Simulation summary

ScBaTlBr6 in P2_1 / r2SCAN+rVV10 / density: 4.96 g cm⁻³ / cohesive energy Ec: 3.91 eV per atom
R-Nb2O5 / r²SCAN / density: 4.50 g cm⁻³ / formation energy with respect to competing phases: 8 meV per atom / cohesive energy Ec: 6.75 eV per atom [experiment: Nb2O5 (monoclinic): density = 4.6 g/cm³; Nb2O5 (phase not stated): cohesive energy = 6.85 eV per atom (atomization enthalpy at 298 K, from measured heats, thermochemical cycle)]
purple plague (Al2Au), element: Al / r2SCAN, harmonic / single-axis r.m.s. atomic displacement √⟨u²⟩ of Al at T = 298 K (r2SCAN meta-GGA): 0.085 Å
Ti3Be2B4C2 in P-3m1 / r²SCAN / mean atomic volume: 8.4 Å³/atom
Cs3Sb2I9 in R3m / r2SCAN+rVV10 / mean atomic volume: 44.6 Å³/atom [experiment: Cs3Sb2I9 (P-3m1): volume = 46.04 Å³/atom (diffraction)]
ZrSe3 in P21/m / r²SCAN / average electron effective mass: 0.32 m₀
Pd3Hg in I4/mmm / r²SCAN / magnetization M: 0.00 μ_B/atom
NbRuAs in F-43m / r²SCAN / static k value: 33.9
Ruddlesden-Popper Ti3Ca4O10 / r2SCAN, of the electrons alone, at long wavelengths / optical index n: 2.254 / n_max − n_min: 0.036
Ga2RhLa in Cmcm / the learned potential PET-MAD, at its own relaxed structure and not DFT's / mean atomic volume of the MLFF-optimized structure: 19.91 Å³/atom / E_f (MLIP energies, MLIP-relaxed geometries): -0.855 eV per atom / ΔE_MLIP vs. competing phases (all phases MLIP-relaxed): 30 meV per atom
CaAu3Ge in P4/nmm / r²SCAN / width of the hyperbolic energy window: 0.00 eV / chroma: 9 / L* colour parameter: 83 / CIE a*: 1 / color coordinate b*: 9 / smallest principal value of ħω_p: 4.59 eV
Au3AsSe3 in R3c / r2SCAN+rVV10 / density: 9.19 g cm⁻³ / formation energy with respect to competing phases: 41 meV per atom / cohesive energy Ec: 3.27 eV per atom
LuAsO4 in I41/a / r²SCAN / density: 7.76 g cm⁻³ / formation energy with respect to competing phases: 8 meV per atom / cohesive energy Ec: 5.67 eV per atom
ZrHg2Cl5 in I4/m / r2SCAN+D4 / density: 4.70 g cm⁻³ / formation energy with respect to competing phases: 84 meV per atom / total density of states (TDOS) at EF: 0.06 per eV per atom
Lu3GaO6 in R-3 / r²SCAN / average electron effective mass: 0.42 m₀
YLi3F6 in R3 / r²SCAN / mean atomic volume: 10.8 Å³/atom
orthorhombic RbClO4 / r²SCAN / highest Γ-point phonon frequency without LO–TO splitting: 1186 cm-1 / position of the strongest Raman peak between 700 and 1400 cm⁻¹: 947 cm-1 / scattering efficiency S of the strongest band at Raman shifts from 700 to 1400 cm⁻¹: 80.5 10⁻⁹ per cm and steradian / total Raman dS/dΩ (non-LO modes, 700–1400 cm⁻¹): 99.5 10⁻⁹ per cm and steradian / peak area of the strongest Raman mode in the 700–1400 cm⁻¹ region normalized to the area of the entire spectrum: 53 %
CrOBr2 in Immm / r2SCAN+rVV10 / mean atomic volume: 20.1 Å³/atom
Heusler SnMnCo2, double counting: fixed, kelvin: 600 / PBEsol+DMFT at 600 K with a fixed double counting, paramagnetic / calculated paramagnetic-phase band gap from dynamical mean-field theory: 0.0 eV / largest PM-state long-lived site magnetic moment along one axis calculated with DMFT: 3.6 Bohr magnetons / largest unscreened (instantaneous) local moment along one axis within DMFT: 3.71 Bohr magnetons
AlBa4Si3 in C2/m, pH: 7 / a Pourbaix diagram (r2SCAN, with tabulated energies of ions and oxides) / Pourbaix decomposition energy at pH 7 and 1.23 V: 7.85 eV per atom / fraction of non-O, non-H atoms dissolved or released as gas at pH 7 and 1.23 V: 75 % / volume of oxygen-bearing solid decomposition products relative to the original volume at 1.23 V and pH 7: 0.3
Cd2LaSbO6 in R3 / HSE06 / mean atomic volume: 14.1 Å³/atom
ordered In0.5Ga1.5Se3 in P1 / r²SCAN (remark: without LO-TO splitting) / highest optical phonon frequency at Γ: 279 cm-1
GaNb2Sb3 in P-4m2 / r²SCAN / electrical resistivity of a square nanowire 8 nm wide at 300 K (r2SCAN): 108.0 μΩ cm
ordered Na0.5Li0.5Au2 in F-43m / PBEsol / electrical resistivity of a square nanowire 8 nm wide at 300 K: 30.6 μΩ cm
Ca5Na2I12 in C2/m / r²SCAN / E_form: -1.76 eV per atom
NiAs-type MgTe in P6_3/mmc / r2SCAN+rVV10 / calculated bandgap energy: 1.38 eV [experiment: MgTe (F-43m): band gap = 3.6 eV]
CuIn2 in P4/mmm / r²SCAN / bulk resistivity at room temperature: 11.8 μΩ cm
barium monoferrite (Fe2BaS4) / r2SCANh / r²SCANh bandgap Eg: 2.17 eV / ΔEg (smallest vertical gap minus band gap, r²SCANh): 0.24 eV
Pd2Zr in I4/mmm / phonons alone in r2SCAN, at 300 K / electron MFP at 300 K: 9.8 nm
ordered Cd0.5Zn0.5S2C2N2 in I-4 / HSE06, on the structure from r2SCAN, of the electrons alone, at long wavelengths / HSE06 birefringence: 0.116 / n (HSE06): 1.757
GaGeSiP in R3m / an independent-particle absorption spectrum (r2SCAN, shifted to HSE06's gap) / high-frequency dielectric constant ε∞ in the independent-particle approximation: 10.68 / zero-frequency birefringence at the independent-particle level: 0.068 / independent-particle refractive index in the long-wavelength limit: 3.27 / polarization-dependent absorption edge shift: 0.18 eV / calculated optical absorption edge minus bandgap: 1.12 eV
Zr3I2Br4 in Cm / rev-vdW-DF2 / E_form: -1.20 eV per atom